ZrTaIr2 (space group Pm)
functional: SevenNet-l3i5 (machine-learned potential)
cell volume per atom: 17.5 Å³ per atom

tetragonal ordered In₀.₅Al₀.₅Sn (space group P4/mmm)
functional: optB88-vdW
cell volume per atom: 25.7 Å³ per atom

trigonal InSnTe₃ (indium tin telluride) (space group P3̄1m)
functional: r2SCAN+D3(BJ)
cell volume per atom: 34.5 Å³ per atom

TiPdGe (space group F-43m), +1.5% biaxial strain in the (110) plane
functional: revPBE0
cell volume per atom: 17.6 Å³ per atom
expt.: unstrained TiPdGe (P-62m): volume = 15.52 Å³/atom (293 K, diffraction)

tetragonal ZrAuIn₂ intermetallic (space group P4/mmm)
functional: LDA
cell volume per atom: 19.6 Å³ per atom

orthorhombic Zr₄N₃O (space group Cmmm)
functional: PBEsol
cell volume per atom: 11.8 Å³ per atom

Sr2PtCuP2 (space group Amm2)
functional: GAM
cell volume per atom: 21.8 Å³ per atom

CaPbTeBr2 (space group P2/m)
functional: r2SCAN+rVV10
cell volume per atom: 33.7 Å³ per atom

monoclinic Si (space group C2/m), uniaxial strain ∥ [100]: -1%
functional: SCC-DFTB (tight binding)
cell volume per atom: 21.1 Å³ per atom
expt.: unstrained Si (Fd-3m): volume = 20.02 Å³/atom (diffraction)

tetragonal SrCoSi (strontium cobalt silicide) (space group P4/nmm)
functional: HSE06
cell volume per atom: 22.7 Å³ per atom

rhombohedral CdB₂PbO₆ (space group R3̄)
functional: HSE06
cell volume per atom: 11.3 Å³ per atom

rhombohedral CdGeN₂ (space group R3m)
functional: r2SCAN+D3(BJ)
cell volume per atom: 13.5 Å³ per atom

orthorhombic tridymite (SiO₂) (space group C222₁), uniaxial strain ∥ [001]: -1%
functional: PBEsol
cell volume per atom: 15.1 Å³ per atom
expt.: unstrained SiO2 (C2221): volume = 15.08 Å³/atom (diffraction)

HfZrS3Se (space group Pm), +1% uniaxial strain along [001]
functional: r2SCAN+D3(BJ)
cell volume per atom: 23.5 Å³ per atom

C11b Cr2Al (space group I4/mmm), +1% uniaxial strain along [100]
functional: PET-OMat-S (machine-learned potential)
cell volume per atom: 12.9 Å³ per atom

monoclinic La₃Tl₃S₃TeSe₂ (space group Cm)
functional: GAM
cell volume per atom: 34.1 Å³ per atom